Simulation summary

Within PET-OMAD-S (machine-learned potential), HfTa2Nb2C5 (space group Cm) (+1.6% biaxial strain in the (001) plane) is found to have a volume per atom of 11.4 Å^3/atom. KFeHf2O6 (space group Pmmm) was studied in GGA-PBEsol, where its volume per atom equals 14.0 Å^3/atom. InGa4AlN6 (space group Cm) was studied in r2SCAN meta-GGA, where its volume per atom equals 11.8 Å^3/atom. Within r2SCAN meta-GGA, BaCaTi2O6 (space group P4/mmm) (at 12 gigapascals) is found to have a volume per atom of 11.5 Å^3/atom. Within rev-vdW-DF2, GaBN2 (space group P-62m) is found to have a volume per atom of 11.5 Å^3/atom. Within GGA-PBEsol, Fe3Co4PtPd4 (space group Pmm2) (-1.5% biaxial strain in the (010) plane) is found to have a volume per atom of 12.4 Å^3/atom. Within GGA-PBEsol, T2-MgAl2C2 (ε_biax = -2.4% in the (11-20) plane) is found to have a volume per atom of 11.0 Å^3/atom. Measurements on unstrained MgAl2C2 (P-3m1) find a volume of 11.49 Å³/atom (298 K, diffraction). Within PET-OMAD-S (machine-learned potential), CoNiAl2 (space group P4/mmm) (+2.4% biaxial strain in the (100) plane) is found to have a volume per atom of 11.8 Å^3/atom. Al4As3Sb (space group Amm2) was studied in GGA-PBEsol (remark: doubtful), where its volume per atom equals 24.5 Å^3/atom. Within MEAM (force field), Pd4Ni3 (space group R-3m) (ε_biax = +3% in the (0001) plane) is found to have a volume per atom of 13.8 Å^3/atom. Sn5S4Se (space group Immm) (-1% biaxial strain in the (001) plane) was studied in DFT-LDA, where its volume per atom equals 23.3 Å^3/atom. Within PBE+D3(BJ), NbWMo2S8 (space group Pmm2) (-2% biaxial strain in the (010) plane) is found to have a volume per atom of 17.0 Å^3/atom. Within GGA-PBEsol, Fe2Co2PtNi (space group Amm2) is found to have a volume per atom of 11.6 Å^3/atom. CaSrTi2O6 (space group Pmm2) (+2.25% [100] uniaxial strain) was studied in rigid-ion Morse (force field) (remark: doubtful), where its volume per atom equals 11.8 Å^3/atom. Sb2Hf2O7 (space group Fd-3m) was studied in r2SCAN meta-GGA, where its volume per atom equals 13.3 Å^3/atom. PbF4 (space group I4/mmm) was studied in r2SCAN+D3(BJ), where its volume per atom equals 13.9 Å^3/atom. In the lab, it shows a volume of 14.48 Å³/atom (diffraction). K3TaO8 (space group I-42m) (+0.8% biaxial strain in the (001) plane) was studied in PET-OMAD-S (machine-learned potential), where its volume per atom equals 15.1 Å^3/atom. W3MoO12 (space group I4mm) was studied in r2SCAN meta-GGA, where its volume per atom equals 14.0 Å^3/atom. RbLiTe2 (space group P63/mmc) was studied in GGA-PBEsol, where its volume per atom equals 36.6 Å^3/atom. Pb2TiSnO6 (space group P4/mmm) was studied in PET-OMat-S (machine-learned potential), where its volume per atom equals 13.3 Å^3/atom. HfZrO4 (space group P21/m) (ε_biax = +1.6% in the (001) plane) was studied in GGA-PBEsol, where its volume per atom equals 11.2 Å^3/atom. Ba2SrSi6 (space group P-3m1) (ε_biax = +1.5% in the (10-10) plane) was studied in PET-OMAD-S (machine-learned potential), where its volume per atom equals 24.3 Å^3/atom. InGa2As2Sb (space group Imm2) (ε_biax = +1% in the (001) plane) was studied in PET-OMat-S (machine-learned potential), where its volume per atom equals 28.0 Å^3/atom. Sr4IrNiO8 (space group Cmmm) was studied in PBE+U, where its volume per atom equals 14.2 Å^3/atom. Sn3SeTe2 (space group P-3m1) (-0.75% biaxial strain in the (0001) plane) was studied in PET-OMAD-S (machine-learned potential), where its volume per atom equals 29.2 Å^3/atom. Within rigid-ion Morse (force field), ZrO2 (space group P42/nmc) (-1.5% uniaxial strain along [110]) (remark: doubtful) is found to have a volume per atom of 10.9 Å^3/atom. Experiment gives unstrained ZrO2 (P42/nmc) a volume of 11.13 Å³/atom (diffraction). 2H-PbI2 (ε_biax = -2.25% in the (0001) plane) was studied in PBE+D3(BJ), where its volume per atom equals 40.9 Å^3/atom. When unstrained PbI2 (P-3m1) is measured, the volume is 41.79 Å³/atom (diffraction). chalcopyrite CuGaSe2 (space group I-42d) (at 3 gigapascals) was studied in r2SCAN meta-GGA, where its volume per atom equals 21.0 Å^3/atom. Experimentally, CuGaSe2 (I-42d) at ambient pressure has a volume of 21.76 Å³/atom (293 K, diffraction). Within PET-OMat-S (machine-learned potential), B2 RuGa (space group Pm-3m) is found to have a volume per atom of 13.9 Å^3/atom. In experiments on it, the volume is 13.64 Å³/atom (diffraction). Within GGA-PBEsol, Cu2NiSn (space group F-43m) is found to have a volume per atom of 13.3 Å^3/atom. Experiment gives Cu2NiSn (Fm-3m) a volume of 13.26 Å³/atom (diffraction). Within GGA-PBEsol, GeSi3C (space group Cm) (ε_biax = +3% in the (001) plane) is found to have a volume per atom of 16.8 Å^3/atom. Ga4Sb3Bi (space group P-43m) (ε_biax = +0.8% in the (001) plane) was studied in GGA-PBE, where its volume per atom equals 31.1 Å^3/atom.